Computed values

[revPBE] NiCu (space group Pm-3m) (remark: doubtful): near-Fermi-level density of states (DOS, window half-width ≈ 0.2 eV) = 1.295 states/eV per atom, spin polarisation near the Fermi level = -59.69 %
[Stillinger-Weber (force field)] CdZn2S3 (space group I-4m2, no. 119), under biaxial strain of +1% in the (001) plane: E(ε) − E(0) = 1.662 meV per atom, average in-plane stress (tensile positive) = 1.228 GPa
[PET-OMat-S (machine-learned potential)] ScAlO3 (space group C2/m): mean atomic volume = 12 Å3/atom; vs lab value: ScAlO3 (Pnma): volume 9.30 Å³/atom (diffraction)
[WC] Pb3S2Se (space group P-3m1), +1.5% uniaxial strain along [11-20] (remark: doubtful: the gap is so narrow that the bands may be crossed or inverted): computed VBM–CBM gap = 0.1 eV
[PET-OMat-S (machine-learned potential)] Mn6SiSnC2 (space group P4/mmm, no. 123), under biaxial strain of +2.4% in the (001) plane: mean atomic volume = 12 Å3/atom
[Tersoff (force field)] SiGe (space group P6_3mc, no. 186) (remark: without LO-TO splitting): highest Γ-point phonon frequency = 506 cm-1; vs lab value: Si0.5Ge0.5 (diamond-type random alloy, Fd-3m): highest zone-centre phonon 490 cm⁻¹ (film, 300 K, Raman scattering)
[PET-OMat-S (machine-learned potential)] PtPdGeSi (space group Pm), -2% uniaxial strain along [100]: E(ε) − E(0) = 1.612 meV per atom, applied uniaxial stress (σ > 0 for tension) = -1.541 GPa
[PBEsol] VNbCSi (space group R3m): near-Fermi-level density of states (DOS, window half-width ≈ 0.2 eV) = 0.903 states/eV per atom, Fermi velocity averaged over the Fermi surface = 3.426 10⁵ m/s
[PBEsol] PdMg4 (space group Ccce, no. 68): near-Fermi-level density of states (DOS, window half-width ≈ 0.2 eV) = 0.371 states/eV per atom
[LDA] InAs (space group P4/nmm, no. 129): mean atomic volume = 23 Å3/atom; vs lab value: InAs (F-43m): volume 27.79 Å³/atom (diffraction)
[HSE06@PBE] AlN, -1.6% uniaxial deformation along [11-20]: computed VBM–CBM gap = 5.7 eV; vs lab value: unstrained AlN (P63mc): band gap 6.0 eV (direct)
[PBEsol] beta-Pt2Si: near-Fermi-level density of states (DOS, window half-width ≈ 0.2 eV) = 0.198 states/eV per atom
[PET-MAD-S 1.6 (machine-learned potential)] Ge2CO2, sheet, +1.5% biaxial strain in its plane: softest optical mode frequency at q = 0 (negative if unstable) = 174.0 cm-1
[LDA] TaMoSe4 (space group Pmmn, no. 59) (remark: doubtful): near-Fermi-level density of states (DOS, window half-width ≈ 0.4 eV) = 0.473 states/eV per atom
[PBE] BaSiO3 (space group Amm2, no. 38): computed VBM–CBM gap = 3.2 eV
[LDA] Mg3SSe2 (space group P-3m1): mean atomic volume = 19 Å3/atom